LaZnAl2Ga (space group I4mm); r2SCAN meta-GGA; density: 5.473 g/cm³; avg. NN distance r_NN: 2.665 angstrom; lattice parameter a: 4.280 angstrom; unit cell dimension c: 10.87 angstrom; mean bond length between the Ga site and its 5 nearest neighbours: 2.605 angstrom
MgHg2STe2 (space group P3m1); HSE12s; calculated min. direct gap: 0.686 eV
Cs2NaCrF6 (space group Fm-3m); HSE06 hybrid DFT; mean atomic volume: 16.8 A^3/atom; vs measured: Cs2NaCrF6 (R-3m): volume 16.88 Å³/atom (diffraction)
CdAsI (space group P21/m), under biaxial strain of -3% in the (001) plane; rVV10; distance from Cd to its farthest first-shell neighbor: 2.838 angstrom; perpendicular strain ε_⊥ along the (001) normal: 3.603 %
KLaZr2O6 (space group P4/mmm); DFT (PBEsol); elastic tensor component C33: 348.6 GPa; elastic tensor component C44: 67.75 GPa; Hill-averaged Poisson ratio: 0.280; longitudinal wave speed c_L in a polycrystal: 7.197 km/s; polycrystalline shear wave velocity: 3.980 km/s; elastic Debye temperature θ_D: 548.9 K
cubic perovskite SrTaO3 (space group Pm-3m), +4.5% biaxial strain in the (110) plane; LDA (VWN); calculated band gap: 0.00 eV
Y2Co6Al3B (space group P-6m2); DFT (PBEsol) (remark: doubtful); net spin moment: 0.09 Bohr magnetons per atom
C4H10N4O2 (space group P-1), at 4 GPa; RS-DDH; calculated band gap: 8.16 eV
SrMgAl3 (space group I-4m2); r²SCAN+SOC; density of states within about 0.2 eV of the Fermi energy: 0.248 states/eV per atom
Ag (space group Fm-3m); LAK; density of states within about 0.2 eV of the Fermi energy: 0.275 states/eV per atom; average v_F: 14.41 10⁵ m/s
Cu6CoNi (space group P-6m2); r2SCAN meta-GGA; mean atomic volume: 11.3 A^3/atom
Mg3Cu4In (space group I4/mmm); r2SCAN meta-GGA; density of states within about 0.2 eV of the Fermi energy: 0.223 states/eV per atom; arithmetic mean of the Voigt and Reuss shear moduli: 50.55 GPa; Hill-averaged Young's modulus: 126.5 GPa; elastic tensor component C11: 173.1 GPa; elastic tensor component C12: 16.08 GPa; elastic tensor component C13: 65.75 GPa
Sc4CSeS2 (space group Cccm); HSE06 hybrid DFT; calculated band gap: 0.00 eV
AlGaTeSSe (space group Pc); PET-OMat-S+D3(BJ) (machine-learned potential); mean atomic volume: 27.7 A^3/atom
beta-bismuth sesquioxide, +0.5% uniaxial deformation along [110]; HSE06 hybrid DFT; calculated band gap: 2.83 eV; vs measured: unstrained Bi2O3 (β, tetragonal, P-421c): band gap 2.58 eV
PbClI (space group P4/nmm); HSE06 hybrid DFT; calculated min. direct gap: 3.557 eV